Calculated properties

compound & symmetry & system & theory & remark & result & experimental value \\
\hline
Ca6N2PAs & P4/mmm & - & GLLB-SC & - & electron effective mass 0.35 m_e & - \\
Mg5ZnO6 & P2/m & -3.6% uniaxial strain along [001], other dimensions held & HSE06@PBE & - & theoretical band gap 5.59 eV & - \\
tin magnesium oxide Sn2MgO3 & Cmm2 & - & optB86b-vdW & - & theoretical smallest direct gap 1.370 eV & - \\
barium tin oxide BaSnO2 & P4mm & on the lattice of PbSnO2 & rev-vdW-DF2 & - & elastic constant C11 91.97 GPa; elastic constant C12 116.1 GPa; elastic constant C13 45.55 GPa; elastic constant C33 38.91 GPa; elastic constant C44 37.02 GPa & - \\
Co-Ag-Cu compound CoAg2Cu5 & P3m1 & - & EAM (force field) & - & volume 13.4 Å³/atom & - \\
W-Mo compound WMo2 & P-3m1 & +1.5% uniaxial strain along [0001] & PBEsol & - & mean transverse strain -0.452 % & - \\
barium titanium ruthenium oxide Ba2TiRuO6 & P4/mmm & - & r2SCAN & doubtful & magnetic moment 0.20 μB/atom & - \\
ordered Hg0.5Zn0.5Se & R-3m & - & PBE & - & formation energy -0.20 eV/atom & - \\
Ni4SiGeO8 & F-43m & -4.5% biaxial strain in the (001) plane & rigid-ion Morse (force field) & - & volume 9.4 Å³/atom & - \\
scandium indium gallium oxide ScIn2GaO6 & R-3 & R-3 order with 100% unlike pairs & SCAN & doubtful: it includes the strain energy of another functional's geometry & energy relative to the R3 order 4.232 meV/atom & - \\
ordered Zr0.5Ti0.5O2 & Pmn21 & -1% biaxial strain in the (001) plane & PBE & - & longest distance from Ti to its first shell of neighbours 2.037 Å; strain normal to the (001) plane 1.215 % & - \\
hafnium niobium oxide HfNbO4 & P-4m2 & +2% uniaxial strain along [001] & r2SCAN & - & density of states within about 0.2 eV of the Fermi level 0.660 states/eV per atom & - \\
Ba-Zn-Ga compound BaZn2Ga2 & P4/nmm & - & PBE & - & theoretical band gap 0.00 eV & - \\
ordered In0.5Ga0.5P & Pmn21 & - & r2SCAN & - & volume 22.9 Å³/atom & - \\
Si3Ge2Sn & P3m1 & +1% uniaxial strain along [0001] & GFN1-xTB (tight binding) & - & volume 24.2 Å³/atom & - \\
indium arsenate & P3121 & - & PBEsol & - & electron effective mass 0.37 m_e & - \\
gallium phosphide & Pa-3 & - & GFN1-xTB (tight binding) & - & lowest optical phonon at the zone centre (negative if imaginary) 70.38 cm⁻¹ & - \\
Mn2NiZnAl4 & Pmmm & -3% biaxial strain in the (001) plane & PBE & - & density of states within about 0.2 eV of the Fermi level 0.410 states/eV per atom; spin polarisation near the Fermi level 1.64 %; largest spin moment on one atom 2.428 μB; energy relative to the unstrained cell 8.893 meV/atom; mean in-plane stress, positive in tension -3.586 GPa & - \\
ordered In0.5Al0.5P0.5Sb0.5 & Pmm2 & +4.5% shear strain between [010] and [100] & LAK & - & energy relative to the unstrained cell 3.992 meV/atom; shear stress 1.036 GPa & - \\
B2NP & P-6m2 & - & LDA & - & volume 11.7 Å³/atom & - \\
indium gallium aluminum phosphide InGaAlP3 & Imm2 & - & MACE-MPA-0 (machine-learned potential) & - & volume 22.7 Å³/atom & - \\
lithium zirconium tungsten oxide Li2ZrWO6 & R3 & -4.5% biaxial strain in the (0001) plane & HSE06@PBE & - & theoretical band gap 4.95 eV & - \\
MnZrO3 & R-3 & +1.6% uniaxial strain along [1-100], other dimensions held & PBEsol & doubtful & hole mass (harmonic mean over directions) 4.526 m_e & - \\
ordered GaSe0.5S0.5 & R3m & +3.38% shear strain between [1-100] and [0001] & PET-OMat-S+D3(BJ) (machine-learned potential) & - & energy relative to the unstrained cell 0.793 meV/atom; shear stress 0.355 GPa & - \\
VTiCN & R3m & +2.4% uniaxial strain along [0001], other dimensions held & r2SCAN & - & density of states within about 0.2 eV of the Fermi level 0.422 states/eV per atom; mean Fermi velocity 4.175 10⁵ m/s; energy relative to the unstrained cell 8.941 meV/atom; uniaxial stress, positive in tension 13.21 GPa & - \\
ordered In0.5Ga0.5As0.5Sb0.5 & Pmm2 & - & MACE-MPA-0 (machine-learned potential) & - & elastic Debye temperature 217.5 K & - \\
nevskite (bismuth monoselenide) & - & -0.8% biaxial strain in the (0001) plane & PET-MAD-S 1.6+D3(BJ) (machine-learned potential) & - & volume 29.9 Å³/atom & unstrained BiSe (Fm-3m): volume = 26.87 Å³/atom (diffraction) \\
ordered Sn0.5Si0.5O2 & F-43m & - & revPBE & - & electron effective mass 0.45 m_e & - \\
In2PBr & R3m & - & PBE+D3(BJ) & - & formation energy -0.23 eV/atom & - \\
indium copper oxide In3Cu5O4 & Pm & - & MACE-MPA-0 (machine-learned potential) & - & lowest optical phonon at the zone centre (negative if imaginary) 17.07 cm⁻¹ & - \\
Ti2HfCN2 & Immm & - & PET-MAD-S 1.6 (machine-learned potential) & - & energy relative to the Imm2 order 5.944 meV/atom & - \\
ordered Cd0.2Hg0.8Se & Imm2 & - & PBE0 & - & theoretical band gap 0.58 eV & - \\